hybrid DFT (HSE06) gives cubic gold(I) sulfide (Pn-3m) (uniaxially strained by +0.8% along [111]) a volume per atom of 25 Å3/atom. When unstrained Au2S (Pn-3m) is measured, the volume is 21.09 Å³/atom (diffraction).

EV93 predicts that tetragonal MnPrSi (P4/nmm) has a net magnetic moment μ of 1.4 μB/atom.

r2SCAN+D4 predicts that triclinic Mg5S2Se2Te2Zn (P1) has a direction-averaged hole mass mh (harmonic mean) of 0.683 m_e and an excess enthalpy over a mechanical mixture of Cm Zn3SSeTe and Cm Mg3SSeTe of 16.41 meV per atom.

DFT (r2SCAN) gives tetragonal InPd7 (I4/mmm) a lowest zone-center optical phonon frequency (negative if imaginary) of 94.41 1/cm.

DFT (r2SCAN) predicts that MgCdZn2O4 (P-42m) (remark: doubtful: two programs disagree under PBEsol) has an average ε∞ of 4.206 and a polarization-averaged long-wavelength refractive index of 2.051.

DFT (LDA) gives tetragonal CN2Nb2Zr (I4mm) a DOS near EF (about ±0.2 eV) of 0.326 states/eV per atom.

DFT (PBEsol) predicts that hexagonal Al3Mo4 (P6/mmm) has a C33 of 452.7 GPa, a C44 of 83.22 GPa, a Voigt-Reuss-Hill Poisson ratio ν_VRH of 0.283, a polycrystalline longitudinal elastic wave velocity vl of 6.771 km s⁻¹, a shear sound speed (polycrystalline) of 3.723 km s⁻¹ and a Debye temperature (elastic) of 504.7 K.

DFT (r2SCAN) predicts that orthorhombic CdMgO5Zn3 (Imm2) has a formation energy of -1.8 eV atom⁻¹.

TPSS gives TiRuV2N4 (P3m1) a formation energy of -0.7 eV atom⁻¹.

DFT (PBEsol) gives rhombohedral rubidium hexafluorobromate (R-3m) an average ε∞ of 2.353, a polarization-averaged long-wavelength refractive index of 1.534 and a ne − no of 0.034.

rVV10 predicts that Cd2Ga2S5 (P-3m1) has a bulk modulus K of 46 GPa.

hybrid DFT (HSE06) predicts that trigonal Hf3Se5Te3Zr (P3m1) (same cell size and shape as Hf3TiSe5Te3) has a DOS near EF (about ±0.4 eV) of 0.163 states/eV per atom.

DFT (r2SCAN) predicts that monoclinic Br3Cl3N2Y4 (Cm) has a direction-averaged hole mass mh (harmonic mean) of 2.734 m_e, a largest normal-mode wavenumber at the simulation cell's Brillouin-zone center of 599.4 1/cm and an excess enthalpy over a mechanical mixture of C2/m Y2NCl3 and C2/m Y2NBr3 of 0.337 meV per atom.

r2SCAN+D3(BJ) gives trigonal InPSr (P3m1) (same cell size and shape as SrInAs) a computed E_gap of 0.8 eV.

DFT (r2SCAN) gives tetragonal AgNiPtW (I-4m2) a basal-plane resistivity due to electron-phonon scattering at 300 K of 27.83 uOhm cm, a c-axis resistivity due to electron-phonon scattering at 300 K of 102.8 uOhm cm, an electron-phonon coupling parameter of 0.444 and an electron MFP at 300 K of 3.517 nm.

HSE06+D3(BJ) predicts that monoclinic C2Cl4S2 (P2_1/c) (P = 6 GPa) has a volume per atom of 17 Å3/atom.